Calculated properties

ordered RbKSe₀.₅S₀.₅ (Pmn2₁) | r2SCAN | atomic volume 34.3 Å³/atom
TiNiAg (I4mm) | PET-OMat-S (machine-learned potential) | atomic volume 14.8 Å³/atom
YRu₂Ga₂C (P4/mmm) | HSE06 | atomic volume 15.1 Å³/atom
Al (aluminium) (R3̄m) | r2SCAN | atomic volume 23.4 Å³/atom; vs measured: Al (Fm-3m): volume 16.60 Å³/atom (diffraction)
PtCuGa₄ (P4/mmm) | r2SCAN | atomic volume 16.7 Å³/atom
MgZrF₆ (magnesium fluorozirconate) (C2/m) | rev-vdW-DF2 | atomic volume 16.5 Å³/atom
Cu2HgSiSe4 (I-42m), -1.5% biaxial strain in the (001) plane | OFR2 | atomic volume 22.0 Å³/atom
10H-zinc monosulfide (P6₃mc) | LDA | atomic volume 18.7 Å³/atom; vs measured: volume 19.76 Å³/atom (10-layer polytype, diffraction)
AlSb (aluminium antimonide) (P6₃/mmc), -1% biaxial strain parallel to (0001) | LDA | atomic volume 22.6 Å³/atom; vs measured: unstrained AlSb (F-43m): volume 28.86 Å³/atom (diffraction)
ordered Al₀.₅Ga₁.₅Se₃ (P1) | PBEsol+D3(BJ) | atomic volume 23.4 Å³/atom
Cs₂Rb₂OIBr (I4mm) | MACE-MPA-0 (machine-learned potential) | atomic volume 42.9 Å³/atom
CaC₂N₂SeS (P1̄) | MACE-MPA-0+D3(BJ) (machine-learned potential) | atomic volume 18.8 Å³/atom